Computed values

Task: estimate the r2SCAN+rVV10 result for KSb4F13 (I4/m, #87).
Answer: cell volume per atom 15 Å³/atom
When it is measured, the volume is 16.42 Å³/atom (diffraction).

Q: What does r2SCAN+U give for Cs2MnF6 (Fm-3m)?
A: The ρ is 4.03 g/cc and the formation energy ΔEcp relative to the most competing phases is -63 meV atom⁻¹.
In experiments on it, the density is 4.068 g/cm³ (K2PtCl6 type, X-ray density).